Calculated properties

r2SCAN gives monoclinic GePN3 in No. 4 a theoretical band-gap energy of 4.43 eV.

r2SCAN predicts that Hf3Co8Ga in R3m has a bulk modulus B of 178 GPa.

r²SCAN+rVV10 with independent particles and HSE06's gap, at 589 nm gives orthorhombic Cu3TaTe2Se2 in No. 35 a Δn at 589 nm (for hν < direct Eg) of 0.186 and a n at 589 nm (for ħω < direct Eg) of 3.26.

r²SCAN+rVV10 gives the (01-13) surface of SnTe2 in P-3m1 a γ_surf of 0.25 J m⁻².

Boltzmann equation in r²SCAN, with In's mass set to 69.7 predicts that CuAu-I ordered In0.5Ga0.5As (temperature: 300, mass of: In, mass: 69.7) has a relative coherence contribution to the lattice thermal conductivity at room temperature (BTE, r2SCAN, one element's mass changed) of 0.23 %, a relative weight of four-phonon processes in the scattering of heat-conducting phonons at room temperature after changing the mass of one atomic species (r2SCAN Boltzmann transport) of 12.0 %, a mean free path above which phonons carry half of the heat at room temperature (Boltzmann transport equation, r²SCAN, altered mass for one element) of 197.3 nm, a r2SCAN phonon thermal conductivity in the a direction at room temperature from Boltzmann transport theory with one element's mass artificially altered of 27.24 W/mK, a r2SCAN lattice thermal conductivity κ_lat in the b direction at room temperature from the Boltzmann transport equation with one element's mass altered of 27.24 W/mK and a lattice thermal conductivity along the c axis at room temperature (BTE, r2SCAN, one element's mass modified) of 24.58 W/mK.

PBEsol predicts that orthorhombic La3NTe3 in No. 62 (temperature: 300) has a c-axis lattice thermal conductivity at room temperature (BTE, PBEsol) of 0.81 W/mK.

r2SCAN predicts that the (011) surface of orthorhombic CsNa2P in No. 59 has an IP of 2.13 eV.

r²SCAN+U predicts that LiFeSi2O6 in C2/c has an E_f of -2.68 eV per atom.

r²SCAN+rVV10 gives triclinic Cs2Li2TiO4 in No. 2 a magnetic moment of 0.00 μ_B/atom.

r²SCAN+D4 predicts that orthorhombic LaAsTe in No. 62 has a volume per atom of 28.6 A^3/atom. Measurements on it find a volume of 28.05 Å³/atom (153 K, diffraction).

HSE06 gives spinel CdAl2O4 a theoretical band-gap energy of 4.48 eV.

r2SCAN predicts that tetragonal Ti4CrBi2 in No. 140 has an E_f of -0.23 eV per atom.

rev-vdW-DF2 gives monoclinic Nd2BC in No. 12 an E_f of -0.33 eV per atom.

r2SCAN gives tetragonal Sc2CoGa8 in No. 123 an rms electron velocity at the Fermi level of 7.06 10⁵ m/s, a ħω_p,a of 5.48 eV, a plasma frequency along the b axis of 5.48 eV and a c-axis plasma frequency of 3.55 eV.

r²SCAN+U gives monoclinic Na3CuFe2O6 in No. 12 a max. atomic moment of 4.02 μ_B and a magnetic energy difference ΔE = E_other − EFM (lowest-energy other order) of -2 meV per magnetic atom.

r²SCAN with independent particles and HSE06's gap, at long wavelengths predicts that orthorhombic MgAl2GeN4 in No. 31 (gap: HSE06, wavelength: 589, thickness: 500) has a n(0) (IPA) of 2.04 and a static birefringence Δn (IPA) of 0.030.

r²SCAN+rVV10 gives tetragonal CdIn2GeAs4 in No. 121 a κL along a at room temperature (BTE, r2SCAN) of 10.02 W/mK, a lattice thermal cond. κ_latt ∥ b (T = 300 K, r2SCAN, Boltzmann eq.) of 10.02 W/mK, a c-axis lattice thermal conductivity at room temperature from the Boltzmann transport equation with r2SCAN of 9.30 W/mK, a phonon MFP at 50% of cumulative κL at room temperature from the Boltzmann transport equation with r2SCAN of 264.5 nm, a mean κ_lat at room temperature with no phonon–isotope scattering (r2SCAN phonon BTE) of 9.86 W/mK and a four-phonon scattering rate of heat-carrying phonons normalized to their total rate at room temperature (Boltzmann equation, r2SCAN functional) of 15.4 %.

Eliashberg theory (on r²SCAN's linear response, with PBEsol's spin-orbit correction) gives tetragonal BaMg4Sn2 in No. 136 a Sommerfeld coefficient γ (r2SCAN, SOC-corrected where applicable) of 11.57 mJ/(mol K²), an anisotropic Eliashberg Tc with the r2SCAN functional (incl. SOC correction, if any) of 1.7 K, an electron-phonon coupling constant λ of 0.56, a superconducting critical temperature Tc from the isotropic Eliashberg equations of 1.5 K, a clean-limit London penetration depth (r2SCAN, with any spin-orbit correction) of 88 nm and an intrinsic coherence length ξ0 (r²SCAN, SOC-corrected where applicable) of 248 nm.

r2SCAN gives the (130) surface of Zr3SnC in Cmcm a γ_surf of 1.65 J m⁻².

r2SCAN predicts that orthorhombic SrO3 in No. 41 has a lattice thermal conductivity along the most conductive direction at room temperature (BTE, r2SCAN) of 2.64 W/mK.

r2SCAN predicts that orthorhombic Sc3InO6 in No. 36 has an E_f of -3.22 eV per atom.

PBEsol predicts that sinoite (Si2ON2) has a volume per atom of 12.0 A^3/atom. Measurements on Si2ON2 (Cmc21) find a volume of 11.70 Å³/atom (diffraction).

r2SCAN gives Ag2SO3 in P21/c a volume per atom of 14.7 A^3/atom. In experiments on Ag2SO3 (P21/c), the volume is 14.69 Å³/atom (diffraction).

r2SCAN predicts that monoclinic TlCoF5 in No. 15 has a magnetic moment of 0.00 μ_B/atom.